First-principles data

Task: estimate the vdW-DF-cx result for BAlSb2 (P-4m2).
Answer: volume 23.9 Å^3/atom

Q: What does MACE-MPA-0+D3(BJ) (machine-learned potential) give for Al3BN2P2 (P-4m2) (+2.4% axial strain in the [001] direction)?
A: The volume is 12.8 Å^3/atom.

Q: What does LDA give for CuAu-ordered Ga2SbAs (P-4m2)?
A: The volume is 25.0 Å^3/atom.

In experiments on ScAs (Fm-3m) at ambient pressure, the volume is 20.39 Å³/atom (diffraction).
Q: What does PW91 give for rock-salt ScAs (Fm-3m) (at 8 GPa)?
A: The volume is 19.1 Å^3/atom.

In experiments on CdTe (F-43m), the volume is 34.01 Å³/atom (diffraction).
Q: What does r²SCAN give for zinc blende CdTe?
A: The volume is 35.3 Å^3/atom.

Task: estimate the PET-OMAD-S (machine-learned potential) result for VNbN2 (P-6m2).
Answer: volume 9.4 Å^3/atom

Q: What does r²SCAN give for PtCu (Pmmn)?
A: The volume is 13.6 Å^3/atom.

In experiments on unstrained CuAlO2 (R-3m), the volume is 10.04 Å³/atom (diffraction).
Task: estimate the rigid-ion Morse (force field) result for delafossite CuAlO2 (R-3m) (-3% biaxial strain in the (0001) plane).
Answer: volume 9.3 Å^3/atom

Experimentally, unstrained LaTe (Fm-3m) has a volume of 33.11 Å³/atom (diffraction).
Q: What does GGA-PBEsol give for rock salt LaTe (Fm-3m) (ε_biax = -3% in the (111) plane)?
A: The volume is 32.2 Å^3/atom.

As measured, Cu2O (Pn-3m) has a volume of 12.96 Å³/atom (diffraction).
Q: What does PBE+D3 give for Cu2O (Pn-3m)?
A: The volume is 12.9 Å^3/atom.

In the lab, unstrained SnO2 (P42/mnm) shows a volume of 11.91 Å³/atom (diffraction).
Task: estimate the TPSS result for rutile SnO2 (P42/mnm) (+0.75% biaxial strain in the (001) plane).
Answer: volume 12.5 Å^3/atom

Q: What does PET-MAD-S 1.6 (machine-learned potential) give for TaMo3 (Cmmm)?
A: The volume is 16.3 Å^3/atom.